First-principles data

According to vdW-DF-cx, Ag2Cd (space group I4/mmm) has a density of states within about 0.2 eV of the Fermi level of 0.283 states/eV per atom.
According to WC, BiAuCs2Br6 (space group P4/mmm, #123) (at p = 4 GPa) has a volume of 32 Å³ per atom.
At the PBE+U level, Cd2FeNiO5 (space group Ima2) shows a lattice constant a of 14.77 Å, a lattice constant b of 5.537 Å and a lattice constant c of 5.442 Å.
According to DFT-PBE, W3MoGeSi7 (space group I4mm) (+3% biaxial strain in the (110) plane) has a density of states within about 0.4 eV of the Fermi level of 0.202 states/eV per atom, an energy relative to the unstrained cell of 34.22 meV/atom and a mean in-plane stress, positive in tension of 12.56 GPa.
According to DFT-PBE, RuBiO3 (space group R3c, #161) has a lattice constant a of 5.795 Å, a lattice constant c of 12.74 Å, a density of 9.628 g/cm³, a mean distance to the nearest neighbour of 2.129 Å, a shortest distance from O to its first shell of neighbours of 2.066 Å and a longest distance from O to its first shell of neighbours of 2.078 Å.
At the DFT-PBE level, NdGeSi (space group Imma, #74) ((001) plane strained biaxially by -4.5%, remaining dimensions unchanged) (remark: doubtful) shows a density of states within about 0.2 eV of the Fermi level of 1.312 states/eV per atom, a spin polarisation near the Fermi level of 67.72 % and an energy relative to the unstrained cell of 40.18 meV/atom.
At the PBE0@PBE level, Hf2SnGeO8 (space group Cmmm) (-1.5% biaxial strain in the (010) plane) shows a calculated smallest direct gap of 4.848 eV.
According to SevenNet-l3i5 (machine-learned potential), GaSi2VO8 (space group I-4m2) has a lowest optical phonon at the zone centre (negative if imaginary) of 70.24 cm⁻¹.
At the revTPSS level, B1 ScSb shows a bulk modulus of 70 GPa. When ScSb (Fm-3m) is measured, the bulk modulus is 58 GPa (powder, synchrotron X-ray diffraction under pressure).
According to DFT-PBEsol, Zr2SrPbO6 (space group Cmmm, #65) has a bulk modulus of 159 GPa.
At the DFT-PBE level, NbHf2N2 (space group R3m, #160) shows a density of states within about 0.2 eV of the Fermi level of 0.371 states/eV per atom.
According to DFT-PBE, ordered Sn0.2Si0.8C (space group I-4m2, #119) (+1.5% biaxial strain parallel to (100)) has a calculated band gap of 1.0 eV.